Calculated properties

1. RbCrSe₂ (R3m, #160), neutral Cu interstitial defect, 28-atom cell: r2SCAN meta-GGA maximum host-atom displacement 0.147 Å
2. InAu₂SnBi(010) surface (C2/m, #12), 8.9 Å film: DFT (PBEsol) (remark: doubtful) DOS near E_F (about ±0.2 eV) 0.308 states/eV per atom
3. TiNi₆Ge (P4/mmm, #123), neutral Ge-on-Ti antisite defect, 32-atom cell, from the pure elements: r2SCAN meta-GGA formation energy E_f 1.08 eV
4. D022 vanadium trialuminide(100) surface, 3.7 Å film: DFT (PBEsol) WF 4.44 eV
5. CuAl₆ (I4/mmm, #139): r2SCAN meta-GGA average volume per atom 15.1 Å^3/atom
6. CaHfIr (P4/nmm, #129), Ti replacing Hf, 1 in 8: DFT-LDA (remark: doubtful: it includes the strain energy of another functional's geometry) substitution energy E_sub 0.26 eV
7. CaNiIn₄(110) surface (Cmcm, #63), 8.5 Å film: HISS theoretical band-gap energy 0.00 eV
8. LaHf₂Ir₂ (I4/mmm, #139), neutral Hf-on-La antisite defect, 25-atom cell, from the pure elements: r2SCAN+SOC (remark: doubtful: it includes the strain energy of another functional's geometry) formation energy E_f 1.77 eV
9. CsK₂At₃(112̄0) surface (P3̄m1, #164), 10.4 Å film: DFT (PBEsol) surface energy σ 0.16 J m-2
10. SrMoF₆ (P312, #149), neutral F self-interstitial, 24-atom cell, from the pure elements: r2SCAN meta-GGA formation energy E_f -2.89 eV
11. Ti₅O₂(001) surface (C2/c, #15), 13.4 Å film: DFT-LDA DOS near E_F (about ±0.2 eV) 0.783 states/eV per atom
12. PdAuO₂ (P6₃/mmc, #194), neutral Pd-on-Au antisite defect, 32-atom cell, from the pure elements: rVV10 formation energy E_f -0.29 eV
13. potassium hexafluoroarsenate (KAsF₆) (C2/m, #12): HSE06 hybrid DFT average volume per atom 16.3 Å^3/atom [observed: KAsF6 (R-3): volume = 14.17 Å³/atom (291 K, diffraction)]
14. L12 VRh₃, Sn replacing Rh, 1 in 24: HISS (remark: doubtful: the average over energy may be far from the value at the Fermi level itself, and can even change the other way) DOS near E_F (about ±0.4 eV) 0.388 states/eV per atom
15. Mg₂Zn₂CdO₅ (Imm2, #44): DFT (PBEsol) average volume per atom 12.6 Å^3/atom
16. Mn₂GeBr₆ (C2/m, #12): rMS-RPBEl largest single-site spin moment (m_max) 4.519 μ_B
17. PtPd (P-6m2): DFT (PBEsol) average volume per atom 14.8 Å^3/atom
18. Hf₃Si₂ (P4/mbm, #127), Pt replacing Si, 1 in 12: vdW-DF2 DOS near E_F (about ±0.4 eV) 0.749 states/eV per atom
19. La2YIn3Se4S2 (P-1): r2SCAN meta-GGA enthalpy of formation -1.58 eV/atom
20. Ba₅SrO₆ (C2/m, #12): HSE06 hybrid DFT (remark: doubtful) CBM effective mass 0.50 m₀
21. Na₂TaNbO₆ (R3, #146): evGW0@r2SCAN theoretical band-gap energy 4.62 eV
22. BaNiO2 (Cmcm), Ir substituting for Ni, 1 in 8: DFT (PBEsol) (remark: doubtful) total spin moment per cell 0.325 μ_B, largest single-site spin moment (m_max) 0.100 μ_B
23. Ca₂ZrO₄(010) surface (Pbam, #55), 4.9 Å film: HSE06 hybrid DFT surface energy σ 1.22 J m-2
24. CrNiP(010) surface (Pnma, #62), 5.2 Å film: r2SCAN meta-GGA (remark: not the ground state) DOS near E_F (about ±0.2 eV) 0.521 states/eV per atom, near-E_F spin polarization 10.29 %, largest single-site spin moment (m_max) 3.392 μ_B